DFT-r2SCAN run on AgPtSbO6 (P-31c) (remark: may be too low, without LO-TO splitting) finished: maximum phonon wavenumber = 639 cm^-1
r2SCAN+rVV10 run on WTe2 (R3m) finished: maximum phonon wavenumber = 247 cm^-1, ωLO,max at Γ = 246 cm^-1, phonon band center = 145 cm^-1, Debye temperature from the first moment of the phonon density of states = 278 K, width of the largest phonon bandgap = 16 cm^-1, zero-point energy (ZPE) = 27.0 meV atom⁻¹; vs expt.: WTe2 (Pmn21): Debye temperature = 134 K (from the heat capacity)